tetragonal GaSn in I-4m2, #119 | optB88-vdW (remark: without LO-TO splitting) | highest zone-center phonon frequency 127 cm⁻¹
CuAlO2 in P4mm | DFT (PBE) (remark: without LO-TO splitting) | highest zone-center phonon frequency 803 cm⁻¹ [experiment: CuAlO2 (rhombohedral delafossite, R-3m): highest zone-centre phonon = 767.2 cm⁻¹ (Raman spectroscopy)]
rhombohedral ordered Mg₀.₅Zn₀.₅O in R3m, #160, -1.5% biaxial strain in the (10-10) plane | DFT (PBEsol) (remark: without LO-TO splitting) | highest zone-center phonon frequency 554 cm⁻¹
ZnGeN2 in R3m | PET-OMAD-S+D3(BJ) (machine-learned potential) (remark: without LO-TO splitting) | highest zone-center phonon frequency 778 cm⁻¹ [experiment: ZnGeN2 (Pna21): highest zone-centre phonon = 785.9 cm⁻¹ (single crystal, polarized micro-Raman)]